{"formula": "CdHgS2", "sg": "P4/mmm, no. 123", "xc": "PET-MAD-S 1.6 (machine-learned potential)", "volume [Å³/atom]": 21}
{"formula": "CdSnO2", "sg": "P4/nmm, no. 129", "case": "under an applied pressure of 2 GPa", "xc": "rev-vdW-DF2", "mean electron mass [m_e]": 0.59}
{"formula": "TaSiC2", "sg": "P63mc, no. 186", "xc": "MACE-MPA-0 (machine-learned potential)", "bulk modulus [GPa]": 165}
{"formula": "AgCuAu2Sn2", "sg": "Immm, no. 71", "case": "+1.5% [001] uniaxial strain", "xc": "PET-OMat-S (machine-learned potential)", "volume [Å³/atom]": 20}
{"formula": "K2CuAs", "sg": "Cmcm, no. 63", "case": "under an applied pressure of 4.5 GPa", "xc": "PBE", "remark": "doubtful", "mean electronic relative permittivity": 7.024, "long-wavelength refractive index (mean over directions)": 2.650}
{"formula": "MgZn3O4", "sg": "P3m1", "case": "-0.8% biaxial strain in the (0001) plane", "xc": "GLLB-SC", "mean electron mass [m_e]": 0.29}
{"formula": "SnSi3Ge4", "sg": "Pmm2, no. 25", "case": "-4.5% (001) biaxial strain, out-of-plane dimension fixed", "xc": "r²SCAN", "mean distance to the nearest neighbour [Å]": 2.355, "shortest distance from Sn to its first shell of neighbours [Å]": 2.523, "longest distance from Sn to its first shell of neighbours [Å]": 2.539}
{"formula": "HfTiO4", "sg": "I-4m2", "case": "+2% biaxial strain in the (001) plane", "xc": "PBEsol", "remark": "doubtful", "lowest optical phonon at the zone centre (negative if imaginary) [cm⁻¹]": -185.2}
{"formula": "Mg4SSeTe2", "sg": "P-42m, no. 111", "xc": "PET-OMat-S+D3(BJ) (machine-learned potential)", "volume [Å³/atom]": 28}
{"formula": "marcasite-type FeSe2", "sg": "Pnnm", "xc": "PBE", "remark": "doubtful: it includes the strain energy of another functional's geometry", "energy of formation [eV/atom]": -0.3, "expt.": "formation enthalpy = -109 kJ/mol (give or take 0.052, at 298 K)"}
{"formula": "SnGe2SeTe2", "sg": "P3m1, no. 156", "case": "+1.8% [0001]/[1-100] shear strain", "xc": "HSE06@PBE", "theoretical band gap [eV]": 0.4}
{"formula": "wurtzite indium nitride", "sg": "P63mc, no. 186", "xc": "rev-vdW-DF2", "bulk modulus [GPa]": 124, "expt.": "bulk modulus = 139 GPa (wurtzite, from measured elastic constants)"}
{"formula": "InGaAlAs3", "sg": "P3m1, no. 156", "xc": "PET-OMat-S (machine-learned potential)", "remark": "without LO-TO splitting", "top optical phonon [cm-1]": 345}
{"formula": "HfO2", "sg": "P42/nmc", "case": "-0.5% biaxial strain in the (001) plane", "xc": "PET-MAD-S 1.6+D3(BJ) (machine-learned potential)", "energy relative to the unstrained cell [meV/atom]": 1.063, "mean in-plane stress, positive in tension [GPa]": -3.116}
{"formula": "rock salt silicon carbide", "sg": "Fm-3m, no. 225", "xc": "r2SCAN+D3(BJ)", "remark": "doubtful: it includes the strain energy of another functional's geometry", "energy relative to the Pmma structure [meV/atom]": -109.7}
{"formula": "SiGe", "sg": "R3, no. 146", "xc": "Tersoff (force field)", "remark": "doubtful: it relaxed to a cell whose proportions differ from the given one's by over 8%", "volume [Å³/atom]": 19}